Calculated properties

crystal & space group & system & method & remark & result & experimental value \\
\hline
Au2AgIn & I4/mmm & - & GGA-PBEsol & - & DOS near E_F (about ±0.2 eV) 0.310 states/eV per atom; Fermi-surface average of v_F 12.11 10⁵ m/s; VRH shear modulus G 21.67 GPa; E_VRH 61.51 GPa; elastic stiffness c11 148.0 GPa; elastic stiffness c12 107.7 GPa & - \\
CaAlLaAg & P4mm & - & r2SCAN meta-GGA & doubtful & DOS near E_F (about ±0.2 eV) 0.609 states/eV per atom; Fermi-surface average of v_F 2.913 10⁵ m/s & - \\
LaRu2As2 & I4/mmm & - & GGA-PBEsol & - & DOS near E_F (about ±0.2 eV) 0.510 states/eV per atom; VRH shear modulus G 62.27 GPa; E_VRH 158.5 GPa; elastic stiffness c11 251.3 GPa; elastic stiffness c12 116.6 GPa; elastic stiffness c13 86.26 GPa & - \\
Sn3Se2Te4 & P-3m1 & keeping the Zr3Se2Te4 lattice & HSE06+D3(BJ) & - & DOS near E_F (about ±0.2 eV) 0.255 states/eV per atom & - \\
ScZrLiZn & P4mm & - & r²SCAN+D3(BJ) & - & DOS near E_F (about ±0.2 eV) 0.974 states/eV per atom; Fermi-surface average of v_F 1.742 10⁵ m/s & - \\
LaCo & R-3m & - & HSEsol & - & DOS near E_F (about ±0.2 eV) 0.591 states/eV per atom; Fermi-surface average of v_F 2.295 10⁵ m/s & - \\
Sn2PbSi5 & P-42m & - & TPSS & - & DOS near E_F (about ±0.2 eV) 0.018 states/eV per atom & - \\
Co4N & Pm-3m & - & optB86b-vdW & - & DOS near E_F (about ±0.2 eV) 1.382 states/eV per atom; spin polarization near the Fermi level -79.20 %; largest on-site spin moment 1.893 μB & Co4N (Pm-3m): ordered moment 1.75 μB (film, for Co, 17 K, polarised neutron reflectivity at 0.5 T) \\
TiNbMoCu & F-43m & - & GGA-PBEsol & - & DOS near E_F (about ±0.2 eV) 0.995 states/eV per atom; Fermi-surface average of v_F 3.408 10⁵ m/s & - \\
Ti2TaCd & Fm-3m & - & r2SCAN meta-GGA & - & DOS near E_F (about ±0.2 eV) 1.143 states/eV per atom; Fermi-surface average of v_F 2.822 10⁵ m/s; unscreened plasma energy averaged over polarisation directions 3.926 eV; direction-averaged ρλ 9.909 10⁻¹⁶ Ω m² & - \\
BeAg2PbTe4 & I-42m & - & r2SCAN meta-GGA & - & DOS near E_F (about ±0.2 eV) 0.455 states/eV per atom & - \\
HfIrCuIn & F-43m & - & rSCAN & - & DOS near E_F (about ±0.2 eV) 0.559 states/eV per atom; Fermi-surface average of v_F 4.718 10⁵ m/s & - \\
CuSn2 & I4/mcm & - & r2SCAN meta-GGA & - & DOS near E_F (about ±0.2 eV) 0.384 states/eV per atom & - \\
Li4NiZn3 & P4/mmm & keeping the Mg4NiZn3 lattice & HSE06 hybrid DFT & - & DOS near E_F (about ±0.2 eV) 0.368 states/eV per atom & - \\
Hf4CN3 & Amm2 & - & r2SCAN meta-GGA & - & DOS near E_F (about ±0.2 eV) 0.672 states/eV per atom & - \\
Ti4AuSiN2 & P-6m2 & - & DFT-LDA & - & DOS near E_F (about ±0.2 eV) 0.423 states/eV per atom & - \\